| Formula | Symmetry | System | expt. | Functional | Calculated band gap [eV] |
|---|---|---|---|---|---|
| Cs2Pb2Br3Cl3 | R-3m | 1 + 1 superlattice | CsPbBr1.5Cl1.5 (alloy, Pnma): band gap = 2.6 eV (diffuse reflectance) | PBE+D3(BJ) | 1.72 |
| GaAlSiO | P3m1 | - | - | TPSS | 0.00 |
| Pt3Se4Te2 | - | sheet | - | DFT-LDA | 0.00 |
| tetragonal Li2SrTaNbO7 | I4mm | 1 + 1 superlattice | - | MS2 | 1.87 |